{"compound": "TaFeGe", "space_group": "P63mc", "system": "Nb incorporated on the Ta sublattice, 1 in 12", "method": "r2SCAN", "unit cell dimension a [angstrom]": 4.127, "lattice parameter c [angstrom]": 5.986, "doped-site bond distance d_avg, averaged over the 14 nearest neighbours [angstrom]": 2.859, "ΔV/V (per-atom volumes) [%]": 0.127}
{"compound": "Sr2Au4InGa3", "space_group": "P-4m2", "system": "neutral Au vacancy (site 1 of 3), 30-atom cell", "method": "r2SCAN", "mean outward displacement of first-shell atoms from the defect site [angstrom]": -0.071, "largest displacement magnitude among host-lattice atoms [angstrom]": 0.163}
{"compound": "MgMnAu2", "space_group": "P4/mmm", "method": "HSE06", "average DOS within approximately ±0.2 eV of the Fermi level [states/eV per atom]": 0.275, "near-E_F spin polarization [%]": -18.35, "largest single-site spin moment (m_max) [μB]": 4.425}
{"compound": "RuRhZnSn (110) surface", "space_group": "F-43m", "system": "4.4 Å film", "method": "PBEsol", "average DOS within approximately ±0.2 eV of the Fermi level [states/eV per atom]": 1.590}
{"compound": "Ba2BiNbO6", "space_group": "R-3", "system": "neutral Ba vacancy, 30-atom cell", "method": "r2SCAN", "computed energy of the lowest unoccupied state relative to the highest occupied state [eV]": 0.794}
{"compound": "AuCuSn2", "space_group": "P-3m1", "method": "PET-OMAD-S (machine-learned potential)", "elastic stiffness c44 [GPa]": 34.77, "Poisson's ratio (Voigt–Reuss–Hill average)": 0.348, "polycrystalline longitudinal sound velocity [km/s]": 3.454, "transverse elastic wave velocity in the polycrystal [km/s]": 1.669, "Debye temperature (elastic) [K]": 204.6}
{"compound": "alpha-Rb2Te", "space_group": "Pnma", "system": "(110) surface, 9.4 Å film", "method": "WC", "remark": "doubtful: it includes the strain energy of another functional's geometry", "surface energy [J m-2]": 0.22}
{"compound": "C1b MnPtSn", "method": "PBEsol", "volume per atom [Å^3/atom]": 19.1, "lab value": "volume = 20.47 Å³/atom (diffraction)"}